Computed values

## rhombohedral CoPdSe2 [R-3m], -2.4% isotropic strain within the (0001) plane
PBEsol results
cell volume per atom: 17.0 Å³ per atom

## orthorhombic C3GeSn4 [Amm2]
PBE+D3(BJ) results
cell volume per atom: 19.4 Å³ per atom

## C [Fd-3m]
PBEsol results
cell volume per atom: 5.6 Å³ per atom
experimental value: volume 5.67 Å³/atom (293 K, diffraction)

## orthorhombic ordered Ga0.2Al0.8P [Imm2], -0.5% uniaxial deformation along [010]
PBE results
cell volume per atom: 20.8 Å³ per atom